Computed values

Formula  Symmetry  Case  Method  Remark  Result  observed
Ir3Si2  P-3m1  -  GGA-PBEsol  -  mean density of states in a window of roughly ±0.2 eV centred on EF 0.203 states/eV per atom  -
Pt₅Pd  P4/mmm  -  r²SCAN  -  mean density of states in a window of roughly ±0.2 eV centred on EF 1.773 states/eV per atom  -
Sc₅Fe₄Cu  P4/mmm  -  HSEsol  -  mean density of states in a window of roughly ±0.2 eV centred on EF 0.429 states/eV per atom; spin polarization around the Fermi energy -10.30 %; largest local spin magnetic moment μ_spin 2.772 μ_B  -
NbMo₅Ir₂  P-4m2  -  GGA-PBEsol  -  mean density of states in a window of roughly ±0.2 eV centred on EF 1.137 states/eV per atom  -
Sn  R-3m  -  optB86b-vdW  -  mean density of states in a window of roughly ±0.2 eV centred on EF 0.548 states/eV per atom; Fermi velocity averaged over the Fermi surface 12.30 10⁵ m/s  -
FeCo4Pt  P6/mmm  +4.5% shear strain between [0001] and [11-20]  r²SCAN  doubtful: the average over energy may be far from the value at the Fermi level itself, and can even change the other way  mean density of states in a window of roughly ±0.2 eV centred on EF 0.731 states/eV per atom  -
PdAu₃Ga₆  P3m1  -  r2SCAN-L  -  mean density of states in a window of roughly ±0.2 eV centred on EF 0.318 states/eV per atom  -
V₄W₄Sn  Imm2  pressure: 2 GPa  GGA-PBEsol  -  mean density of states in a window of roughly ±0.2 eV centred on EF 0.950 states/eV per atom  -
CoNi₃Se₄  P-43m  (110) biaxial strain, ε = -1%  mBEEF  -  mean density of states in a window of roughly ±0.2 eV centred on EF 0.627 states/eV per atom; spin polarization around the Fermi energy 43.71 %; largest local spin magnetic moment μ_spin 1.481 μ_B  -
MgCdNi₄Ga₂  Cmmm  -  r²SCAN  -  mean density of states in a window of roughly ±0.2 eV centred on EF 0.577 states/eV per atom  -
AlB2-type chromium diboride  -  (0001) biaxial strain, ε = -1.5%  GGA-PBEsol  -  mean density of states in a window of roughly ±0.2 eV centred on EF 0.733 states/eV per atom; Fermi velocity averaged over the Fermi surface 2.899 10⁵ m/s; spin polarization around the Fermi energy 48.61 %; largest local spin magnetic moment μ_spin 0.747 μ_B; spin-orbit-induced magnetic anisotropy energy (positive for an easy axis) 0.011 meV per atom; MAE per unit volume (positive for easy-axis anisotropy) 0.232 MJ/m³  CrB2 (P6/mmm): ordered moment = 0.5 μB (for Cr, in a cycloidal order, by neutron scattering, on a very thin sample)
CaRuPb2O6  R-3  -  HSE06  -  mean density of states in a window of roughly ±0.2 eV centred on EF 0.183 states/eV per atom; spin polarization around the Fermi energy 99.86 %; largest local spin magnetic moment μ_spin 1.544 μ_B  -
IrCo₄Pt₂  R3m  -  r²SCAN  -  mean density of states in a window of roughly ±0.2 eV centred on EF 0.880 states/eV per atom; spin polarization around the Fermi energy -44.48 %; largest local spin magnetic moment μ_spin 2.013 μ_B  -
cubic tungsten monocarbide  -  -  r²SCAN  -  mean density of states in a window of roughly ±0.2 eV centred on EF 0.530 states/eV per atom; Fermi velocity averaged over the Fermi surface 7.513 10⁵ m/s; total energy with respect to the WC structure type 497.2 meV per atom  -
BaMg2LaFe  P4/mmm  -2% biaxial strain in the (001) plane  AM05  -  mean density of states in a window of roughly ±0.2 eV centred on EF 0.883 states/eV per atom  -
HfCuSn  P6₃/mmc  -  LDA  -  mean density of states in a window of roughly ±0.2 eV centred on EF 0.340 states/eV per atom  -